First-principles data

[PBE+D3] SnPbGe2 [P3m1], (11-20) surface, 6.7 Å film: electron work function = 4.69 eV
[LDA] rhombohedral ClMnPZn [R3m], sheet, 1 layer (remark: not the ground state): largest local spin magnetic moment μ_spin = 4.150 μ_B
[PBE0@PBE] 1T-SSeSn, sheet, 1 layer: calculated minimum direct energy gap = 2.821 eV
[LDA] trigonal As2BiGa2In [P3m1], Sn on the Bi site, 1 in 4 (remark: doubtful: it includes the strain energy of another functional's geometry): substitutional energy = -0.28 eV
[PBE] wurtzite MgO(10-10) slab, 5.7 Å film: IP = 5.57 eV; vs measured: MgO (Fm-3m): ionisation energy 6.7 eV (MIES)
[PBEsol] cubic AlFe [Pm-3m], Zn on the Al site, 1 in 16 (remark: doubtful: it includes the strain energy of another functional's geometry): substitutional energy = 1.18 eV
[PBE] orthorhombic NiPtSi2(010) slab [Pmc2_1], 11.7 Å film: surface formation energy = 1.96 J/m²
[r2SCAN] Pb2BiSb3O6S6 [P1]: cell volume per atom = 19.5 Å3/atom
[PBEsol] GaAl6 [C2/m], (100) surface, 14.1 Å film: surface formation energy = 1.04 J/m²
[PET-MAD-S 1.6+D3(BJ) (machine-learned potential)] rhombohedral Br2Cl3Li5(11-20) slab [R-3m], 3.6 Å film: surface formation energy = 0.36 J/m²
[MACE-MPA-0 (machine-learned potential)] cubic Ge2In2O7, neutral missing Ge atom, 44-atom cell, from the pure elements: E_f = 10.26 eV
[PBE] rock-salt ZrN [Fm-3m], (110) surface, 9.7 Å film: surface formation energy = 2.50 J/m²
[PBE] B2 CoFe(110) slab, 10.0 Å film: magnetic moment = 2.25 μ_B/atom
[PBEsol] orthorhombic PtSi [Pnma]: a-axis length = 5.591 Å, b-axis length = 3.608 Å, unit-cell parameter c = 5.928 Å, mass per unit volume = 12.40 g cm⁻³, nearest-neighbor distance averaged over all atoms = 2.426 Å, shortest interatomic distance d_min = 2.426 Å; vs measured: a = 5.595, b = 3.603, c = 5.932 Å (diffraction, on the paper's own axes), density 12.4 g/cm³ (orthorhombic, 298 K)
[LDA] monoclinic Ge3SSb2Se2Te3 [Cm] (remark: doubtful): hole effective mass (harmonic mean over directions) = 0.349 m0
[WC] Ga3P2As [P3m1], S substituting for P (site 2 of 2), 1 in 8 (remark: doubtful: it includes the strain energy of another functional's geometry): substitutional energy = 0.40 eV
[PBEsol] Hf2CoCuGe2 [R3m], Ni substituting for Co, 1 in 4: calculated maximum gap around the Fermi energy = 0.673 eV, calculated E_LUMO − E_HOMO = 0.000 eV
[PBEsol] monoclinic O4TiZr [C2/m], Nb on the Ti site, 1 in 6: a-axis length = 10.86 Å, b-axis length = 3.905 Å, unit-cell parameter c = 7.823 Å, mean dopant–neighbour distance over the 6 closest atoms = 1.985 Å, relative change in volume per atom = 1.113 %
[PBEsol] tetragonal Al2NiRu [P4/mmm]: a-axis length = 2.977 Å, unit-cell parameter c = 5.680 Å, mass per unit volume = 7.052 g cm⁻³, nearest-neighbor distance averaged over all atoms = 2.537 Å, shortest interatomic distance d_min = 2.536 Å
[LDA] rhombohedral Sb (remark: doubtful): density of states N(E) averaged over approximately E_F ± 0.2 eV = 0.063 states/eV per atom
[PBEsol] rhombohedral GaIn3Mg2O8 [R-3m] (remark: doubtful: it includes the strain energy of another functional's geometry): formation energy per atom = -2.02 eV atom⁻¹
[PBE+D3(BJ)] monoclinic Br3Cl3Ru2 [Pm], neutral missing Cl atom (site 4 of 6), 32-atom cell (remark: doubtful): density of states N(E) averaged over approximately E_F ± 0.4 eV = 0.607 states/eV per atom
[RPBE] MoSi4W, (100) film, about 8 Å thick ({001} on the underlying tetragonal axes), with As for the outermost Si: density of states N(E) averaged over approximately E_F ± 0.2 eV = 0.745 states/eV per atom
[PBE0] trigonal AlAs3Ga2 [P3m1], neutral missing As atom (next to 1 Al and 3 Ga), 24-atom cell (remark: doubtful): M_tot per cell = 0.000 μ_B, largest local spin magnetic moment μ_spin = 0.000 μ_B